1. Co2MnSn in Fm-3m: r2SCAN+D3 atomic volume 13.0 Å³ per atom; vs lab value: volume 13.57 Å³/atom (diffraction)